formula, symmetry, measured, functional, theoretical E_gap [eV]
InSn2Br4Cl, I4/mcm, -, HSE06, 3.22
LuBiO3, R3c, -, HSE06, 4.23
CHF, Amm2, -, HSE06, 7.93
K4TeSe2, R-3m, -, r²SCAN+rVV10, 1.61
Ag2WO4, Cc, "Ag2WO4 (Fd-3m): band gap = 3.21 eV (powder, diffuse reflectance)", r²SCAN, 1.71
LiAl(CN2)2, Pnnm, -, r²SCAN+D4, 3.64
MgCuSn, P4/nmm, -, r²SCAN, 0.00
delafossite LuAgO2, -, -, DD-r²SCANH with spin-orbit coupling, 4.12
KBH4, F-43m, -, HSE06, 7.57
LuCl3, P63/mmc, -, an optimally tuned hybrid with spin-orbit coupling, 6.74
BaCO3, P63mc, -, r²SCAN, 5.04
Ta2NiH, Cc, -, r²SCAN, 0.00
Zr2Ge2SbTe, P4mm, -, r²SCAN, 0.00
NaMgAs, P4/nmm, -, HSE06, 1.78
CsAuS, Cmcm, -, G0W0 with spin-orbit coupling, 3.26
Na2ZnGeSe4, Pc, -, HSE06, 2.65
NaPF6, R-3m, -, r²SCAN, 8.15
Pb2Os(CN)6, P-3, -, r²SCAN+rVV10, 3.63
Sr3Hf2(CN2)7, C2221, -, HSE06, 4.21
Rb2Pt, Fm-3m, -, HSE06, 2.36
betaII-Li3VO4, -, "optical gap = 3.87 eV (single crystal, UV-visible transmission edge)", HSE06, 5.74
CaTiOF4, Pc, -, HSE06, 5.74
CsNbF6, R-3, -, GW (G₀W₀@r²SCAN), 9.99
Rb2AgScCl6, Fm-3m, -, HSE06, 4.82